formula, symmetry, system, method, remark, result, experiment
Cl1 O1 Sc1, Pmmn, -, DD-r2SCANH, -, calculated band gap Eg 7.61 eV, -
Hf2 Te1, I4/mmm, -, r2SCAN+rVV10, -, enthalpy of formation -0.38 eV atom⁻¹, -
F1 H1 Mg1, Pmn2_1, (001) surface, r2SCAN+rVV10, -, γ_surf 0.82 J/m2, -
Ir1 Zr2, I4/mcm, (101) surface, PBE, -, E_vac − EF 3.74 eV, -
C1 Ru3 Th1, Pm-3m, -, r2SCAN, -, density ρ 12.18 g/cm³; ΔE vs. competing phases -37 meV/atom; energy of cohesion 6.79 eV atom⁻¹; N(EF) 0.38 per eV per atom, -
Ag1 Si1 Y1, P-62m, -, r2SCAN, -, density ρ 6.23 g/cm³; ΔE vs. competing phases -41 meV/atom; energy of cohesion 4.53 eV atom⁻¹; N(EF) 0.13 per eV per atom, -
Cs1 Li1 Mo1 O4, I-4, -, r2SCAN, -, atomic volume 20.4 Å3/atom, -
"CuInS2:Zn ([Zn] = 10^16 cm⁻³, growth temperature 950 °C, anion share 1, Cu share 1)", -, -, VASP (PBEsol with hybrid band edges), -, common logarithm of the number of holes per cubic centimeter 18.08; log10 of the compensating charge density in cm⁻³ 19.64; log10 of the solid solubility limit in atoms/cm³ 21.26; solute supersaturation Δμ -1.33 eV, -
AcRh, Pm-3m, -, r2SCAN+rVV10, -, atomic volume 24.9 Å3/atom, -
I2 La1, C2/m, -, r2SCAN+rVV10, -, maximum local magnetic moment 0.41 μ_B; magnetization 0.00 T; energy advantage of parallel spin alignment over the best alternative arrangement -3 meV per magnetic atom, -
"AlN: AlN with 2 C and 1 H added, structure 8d7bd6", -, -, our DFT code (PBEsol), -, energy change from the start 0.30 eV, -
3-fold coordinated VO with neighboring Nb and La in HfO2 for Δμ(O) = −3 eV, -, -, HSE06, -, first-electron trap depth 2.67 eV; ionic relaxation energy for the first excess electron 1.01 eV; U (correlation energy) 0.567 eV; BE 1.14 eV, -
Zr4As3Te2, P-3m1, -, PBEsol, -, net magnetic moment μ 0.00 μ_B/atom, -
MgPt8Ag, Pm, (001) surface, PBE, -, γ_surf 1.20 J/m2, -
BaLa5Sb3, I4/mmm, -, PBE, -, atomic volume 34.6 Å3/atom, -
F–Si(O)(O)–O–Si(NH)–H dimers at +1% strain, -, -, PBE, -, destabilization energy from strain and crowding 1.15 eV per dimer; E_ion 5.21 eV, -
10^18.35 cm⁻³ Na-doped SnSe from growth at 330 °C and anion share 1, -, -, VASP (PBEsol with hybrid band edges), an upper limit, log10 of the compensating charge density in cm⁻³ 12, -
Ag4 Ge3 Pt17, P-1, -, r2SCAN, -, enthalpy of formation -0.16 eV atom⁻¹, -
Ag(100)|NiO|NiO|NiO at −0.7% strain, -, -, VASP (PBE+U), -, WF 3.53 eV; energy of ordering 62.2 meV; work of separation 0.452 J/m2, -
Cs2 O2 Sn1, P2_1/c, -, r2SCAN+rVV10, -, enthalpy of formation -1.56 eV atom⁻¹, -
10^17 cm⁻³ Zn-doped CuI from growth at 350 °C and anion share 0.77, -, -, VASP (PBEsol with hybrid band edges), -, common logarithm of the number of holes per cubic centimeter 19.17; acceptor ionization energy EA 0.150 eV, -
HfTiNi2P2, Pmn21, face: (1 2 0), "PET-OMat, on slabs that it relaxed and DFT didn't", -, "area-weighted surface energy ⟨γ⟩ from the Wulff construction (MLIP-relaxed slabs, no DFT relaxation) 1.64 J/m2; fraction of the equilibrium crystal shape covered by its dominant {hkl} family, from slabs relaxed only with a machine-learning potential 40 %; Wulff shape flatness (slabs relaxed with an MLIP only) 1.04; Wulff shape elongation (slabs relaxed with an MLIP only) 1.08; equilibrium morphology sphericity from slabs optimized solely with a machine learning force field 0.93; {120} area fraction of the Wulff shape (slabs relaxed by MLIP only) 40 %", -
Mg1 Mo1 O3, C2/m, -, r2SCAN, -, atomic volume 10.6 Å3/atom, -
"Ge: the Ge(001) surface with 1 Cl, 1 Ge, 1 S and 2 H added, structure 88ce15", -, -, our DFT code (PBEsol), -, energy change from the start -2.63 eV, -
Ge2 Pd2 Y1, I4/mmm, -, r2SCAN, -, atomic volume 18.3 Å3/atom, -
Cd2 F6 Sn1, P-31m, -, r2SCAN+rVV10, -, CBM effective mass 0.65 m_e, -
Gd1 Li1 O2, Pnma, -, r2SCAN, -, enthalpy of formation -3.07 eV atom⁻¹, -
Ag3 Nb1 S4, P-43m, -, r2SCAN, -, enthalpy of formation -0.56 eV atom⁻¹, -
NaBiO3, R3c, -, HSE06, -, atomic volume 13.0 Å3/atom, NaBiO3 (R-3): volume 14.30 Å³/atom (diffraction)
Cu4 Si2 Zr3, P-62m, -, r2SCAN, -, net magnetic moment μ 0.00 μ_B/atom, -
I2 Na4 O1, I4/mmm, -, r2SCAN+rVV10, -, atomic volume 23.9 Å3/atom, volume 24.67 Å³/atom (diffraction)
Li2 Pt1, P6/mmm, (10-10) surface, r2SCAN, -, γ_surf 0.79 J/m2, -